Calculated properties

| formula | space group | system | method | remark | top optical phonon [cm⁻¹] | lab value |
|---|---|---|---|---|---|---|
| ZnSe | R3m | +2% (0001) biaxial strain, out-of-plane dimension fixed | PBEsol | without LO-TO splitting | 225 | unstrained ZnSe (zincblende, F-43m): highest zone-centre phonon 207 cm⁻¹ (Raman scattering) |
| Ni<sub>4</sub>Sn<sub>5</sub>Ge<sub>3</sub> | P-43m | +2.4% uniaxial strain parallel to [001] | PET-OMat-S (machine-learned potential) | without LO-TO splitting | 201 | - |
| K<sub>2</sub>TeSOF<sub>4</sub> | Cm | - | PBEsol | without LO-TO splitting | 788 | - |
| Mn<sub>2</sub>Co<sub>3</sub>In | Cmmm | - | PBEsol | without LO-TO splitting | 320 | - |
| MgCd3Sn2O8 | R-3m | - | PET-OMat-S+D3(BJ) (machine-learned potential) | without LO-TO splitting | 646 | - |
| Cd<sub>2</sub>PtO<sub>4</sub> | Pbam | cell parameters taken from Ca<sub>2</sub>PtO<sub>4</sub> | MACE-MPA-0 (machine-learned potential) | without LO-TO splitting | 498 | - |
| In<sub>4</sub>NP<sub>2</sub>As | Cm | - | MACE-MPA-0 (machine-learned potential) | without LO-TO splitting | 459 | - |
| BaTa<sub>2</sub>O<sub>6</sub> | P4/mmm | - | PBEsol | without LO-TO splitting | 884 | - |
| MoZn<sub>8</sub> | I4/mmm | cell parameters taken from MoPd<sub>8</sub> | PET-OMat-S (machine-learned potential) | without LO-TO splitting | 179 | - |
| Y<sub>2</sub>Sc<sub>2</sub>GaN<sub>5</sub> | Immm | - | PBEsol | without LO-TO splitting | 643 | - |
| Y<sub>4</sub>InZn | P4/mmm | - | PBEsol | without LO-TO splitting | 150 | - |
| Hg4SiGe3 | R3m | - | PBEsol | without LO-TO splitting | 417 | - |
| Cs<sub>2</sub>TaSCl<sub>5</sub> | I4mm | - | PBEsol | without LO-TO splitting | 461 | - |
| Au<sub>4</sub>In<sub>7</sub>Cu | P-43m | - | HSE06 | without LO-TO splitting | 159 | - |
| alpha-MgCl<sub>2</sub> | R-3m | strained +5.4% in shear between [1-100] and [11-20] | HSE06+D3 | without LO-TO splitting | 357 | - |
| Pb<sub>4</sub>ZnS<sub>3</sub>Se<sub>2</sub> | R3m | cell parameters taken from Pb<sub>4</sub>CdS<sub>3</sub>Se<sub>2</sub> | r2SCAN | without LO-TO splitting | 235 | - |